tungsten molybdenum nitride (W₂MoN₃) (space group Cm), (010) facet, 8.6 Å thick / DFT (PBE) / calculated bandgap energy: 0.00 eV
Be₆MnFeCo₂Zn₆ (space group I4̄2m) / DFT (PBE) / magnetic moment: 0.24 μ_B/atom
PtCuAl₄ intermetallic (space group R3̄m), (112̄0) facet, 4.1 Å thick / DFT (r2SCAN) / γ_surf: 1.47 J/m^2
Co2CuAg (space group Pmm2) / DFT (LDA) / near-Fermi-level density of states (DOS, window half-width ≈ 0.4 eV): 1.127 states/eV per atom / DOS spin polarization near E_F: -67.97 % / highest spin moment of any atom: 1.585 μB / CoAg–CoCu mixing energy (P6̄m2 endmembers as reference): 29.64 meV/atom
Ca4SeS3O12 (space group Pm) / DFT (PBE) / density ρ: 3.015 g/cm3 / average nearest-neighbor distance: 1.754 Å / a-axis length: 5.144 Å / unit-cell edge length b: 8.434 Å / unit-cell edge length c: 6.696 Å / conventional unit cell angle β: 90.40 °
sodium bismuth fluoride (NaBiF₆) (space group Fm3̄m), (001) facet, 8.6 Å thick / DFT (PBEsol) / γ_surf: 0.07 J/m^2
magnesium zinc selenide (MgZnSe₂) (space group P3m1), (112̄0) facet, 6.1 Å thick / HSE06@PBE / calculated direct gap E_g,dir: 3.462 eV
Al₆PAs₅ (space group Pm), neutral aluminum self-interstitial, periodic cell with 24 atoms / DFT (PBE) / calculated HOMO-LUMO energy gap ΔE_HL: 0.000 eV
indium gallium aluminum arsenide (InGa₂AlAs₄) (space group P4̄m2), titanium substituting for indium, 1 in every 4 substituted / DFT (r2SCAN) / total magnetization of the cell: 1 μB / highest spin moment of any atom: 0.784 μB
SnSiGe2 (space group Pmm2), neutral Si-on-Ge antisite (next to 2 Ge and 2 Si), 32-atom cell, from the pure elements / WC (remark: doubtful: it includes the strain energy of another functional's geometry) / formation energy E_f: 0.02 eV
Al₅P₃As₂(100) surface (space group Imm2), 5.9 Å thick / HSEsol / calculated direct gap E_g,dir: 1.118 eV
ZrSSe (space group P3m1), sheet, 3 layers / HSE06@PBE / calculated bandgap energy: 1.31 eV; vs measured: bulk ZrSSe (alloy, P-3m1): band gap 1.32 eV (optical absorption)
hcp Co (space group P63/mmc), Pt substituting for Co, 1 in 36 / DFT (PBEsol) / near-Fermi-level density of states (DOS, window half-width ≈ 0.4 eV): 0.953 states/eV per atom / DOS spin polarization near E_F: -50.02 % / total magnetization of the cell: 56.69 μB / highest spin moment of any atom: 1.687 μB
ScInGa2O6 (space group P-3m1) / DFT (PBE) / calculated bandgap energy: 2.17 eV
beta-Ga₂O₃(100) surface (space group C2/m), 6.0 Å thick / HSE06@PBE / calculated bandgap energy: 3.95 eV; vs measured: bulk Ga2O3 (β, C2/m): optical gap 4.7 eV (single crystal, (100) face, UV transmission)
Nb₆AlGa intermetallic (space group Pm3̄) / DFT (r2SCAN) / density ρ: 7.869 g/cm3 / average nearest-neighbor distance: 2.631 Å / a-axis length: 5.168 Å / average distance from Al to its 12 nearest neighbors: 2.881 Å / average distance from Ga to its 12 nearest neighbors: 2.898 Å
3R-WS2 (space group R3m), sheet, 2 layers / rev-vdW-DF2 (remark: doubtful) / ionisation energy: 5.52 eV; vs measured: WS2 (R3m): ionisation energy 5.74 eV (film, 1 layer)
Ta2CN (space group P3m1), neutral C vacancy, 36-atom cell / DFT (PBE) / near-Fermi-level density of states (DOS, window half-width ≈ 0.4 eV): 0.498 states/eV per atom
Ti3Pt3GeSi2 (space group P-62m) / DFT (LDA) (remark: doubtful: it includes the strain energy of another functional's geometry) / heat of formation: -0.94 eV/atom
Mo, thin (110)-oriented layer, thickness of about 9 Å, with substitution of the outermost Mo by Ti / DFT (PBE) / electron work function: 4.58 eV
cobalt nickel silicide (CoNiSi₂), thin (010)-oriented layer, thickness: approx. 12 Å, indexing: ordered cell, substitution: Ru for outermost Co / DFT (r2SCAN) / near-Fermi-level density of states (DOS, window half-width ≈ 0.2 eV): 0.338 states/eV per atom
Pt₄GeSi (space group C2/m), zinc substituting for silicon, 1 in every 4 substituted / PW91 (remark: doubtful) / near-Fermi-level density of states (DOS, window half-width ≈ 0.4 eV): 0.333 states/eV per atom
CO2 (space group P3121), Ga substituting for C, 1 in 9 / DFT (PBEsol) / total magnetization of the cell: 0.959 μB / highest spin moment of any atom: 0.117 μB
CuAl₄ intermetallic (space group C2/m), (001) facet, 11.9 Å thick / DFT (PBE) / near-Fermi-level density of states (DOS, window half-width ≈ 0.2 eV): 0.402 states/eV per atom
wurtzite AlP(101̄0) surface, 13.4 Å thick / DFT (LDA) / ionisation energy: 5.82 eV
rutile GeO₂ (space group P4₂/mnm) / DFT (PBE) / a-axis length: 4.489 Å / unit-cell edge length c: 2.906 Å; vs measured: a = 4.396 Å (298 K, X-ray powder diffraction)
Sn3PtTe8 (space group P-3m1), (10-10) surface, 11.1 Å film / DFT (PBEsol) / near-Fermi-level density of states (DOS, window half-width ≈ 0.2 eV): 0.627 states/eV per atom
TiSiO₄ (space group Cmmm), vanadium substituting for titanium, 1 in every 4 substituted / r2SCAN+rVV10 (remark: doubtful: it includes the strain energy of another functional's geometry) / substitutional energy: 1.91 eV
1T-TaSe₂ (space group P3̄m1), nanosheet, 4-layer / PBE+D3(BJ) / electron work function: 4.74 eV; vs measured: TaSe2 (P63/mmc): work function 5.5 eV (film, 4 layers, in-situ ultraviolet photoemission)
ZnTe, (10-10) film, about 11 Å thick / WC / calculated bandgap energy: 1.67 eV
SnSeS (space group Imma), neutral antisite sulfur on the selenium sublattice, supercell size: 24 atoms, reference: pure elements / DFT (r2SCAN) / formation energy E_f: -0.10 eV
TlSe-type TlS, tin substituting for thallium (10-fold site), 1 in every 16 substituted / DFT (PBEsol) / calculated HOMO-LUMO energy gap ΔE_HL: 0.000 eV